{"formula": "2H-MoSe2", "lab value": "a = 3.288 Å (2H)", "xc": "r2SCAN0", "lattice constant a [Å]": 3.283, "lattice constant c [Å]": 13.677}
{"formula": "Heusler AlNbNi2", "lab value": "a = 5.97 Å", "xc": "r2SCAN0", "lattice constant a [Å]": 5.911}
{"formula": "D022 Al3V", "sg": "I4/mmm", "lab value": "a = 3.78, c = 8.33 Å (D0_22)", "xc": "DFT (PBEsol)", "lattice constant a [Å]": 3.738, "lattice constant c [Å]": 8.246}
{"formula": "GdPd3", "sg": "Pm-3m", "lab value": "a = 4.085 Å (304 K, X-ray diffraction)", "xc": "optB86b-vdW", "lattice constant a [Å]": 4.105}
{"formula": "cubic Laves phase Ir2Ho", "lab value": "a = 7.503 Å (diffraction)", "xc": "SCAN", "lattice constant a [Å]": 7.444}
{"formula": "Ti6Na2O13", "sg": "C2/m", "xc": "PBE0", "lattice constant a [Å]": 15.115, "lattice constant b [Å]": 3.719, "lattice constant c [Å]": 9.166, "cell angle β [degrees]": 99.13}
{"formula": "CsBa2SnS4Cl", "sg": "P21/c", "xc": "DFT (r2SCAN)", "lattice constant a [Å]": 10.038, "lattice constant c [Å]": 12.678, "cell angle β [degrees]": 90.89}
{"formula": "PrB6", "sg": "Pm-3m", "lab value": "a = 4.133 Å (CaB6 type, single crystal, X-ray diffraction)", "xc": "hybrid DFT (HSE06)", "lattice constant a [Å]": 4.131}
{"formula": "ZnTmCsTe3", "sg": "Cmcm", "lab value": "a = 4.347, b = 16.712, c = 11.516 Å (153 K, diffraction, on the paper's own axes)", "xc": "BEEF-vdW", "lattice constant a [Å]": 4.438, "lattice constant b [Å]": 17.385, "lattice constant c [Å]": 11.716}
{"formula": "orthorhombic GaLiSe2", "lab value": "a = 6.832, b = 8.237, c = 6.535 Å (diffraction, on the paper's own axes)", "xc": "B3LYP", "lattice constant a [Å]": 6.992, "lattice constant b [Å]": 8.361, "lattice constant c [Å]": 6.695}
{"formula": "NiTi austenite", "lab value": "a = 2.996 Å (cubic, X-ray diffraction)", "xc": "RPBE", "lattice constant a [Å]": 3.038}
{"formula": "Ni2B", "sg": "I4/mcm", "lab value": "a = 4.991, c = 4.247 Å (XRD)", "xc": "DFT (PBE)", "lattice constant a [Å]": 4.973, "lattice constant c [Å]": 4.267}
{"formula": "A15 Nb3Ge", "lab value": "a = 5.142 Å (A15, unirradiated, as-deposited, partially disordered)", "xc": "vdW-DF2", "lattice constant a [Å]": 5.275}
{"formula": "TbPO4", "sg": "I41/amd", "lab value": "a = 6.932, c = 6.061 Å (xenotime, single crystal, single-crystal X-ray diffraction)", "xc": "vdW-DF-cx", "lattice constant a [Å]": 6.919, "lattice constant c [Å]": 6.047}
{"formula": "C15 Cr2Nb", "lab value": "a = 6.95 Å (MgCu2 type)", "xc": "optB86b-vdW", "lattice constant a [Å]": 6.902}
{"formula": "PdH", "sg": "Fm-3m", "lab value": "a = 4.1 Å (NaCl type, approximate value)", "xc": "RPBE", "lattice constant a [Å]": 4.164}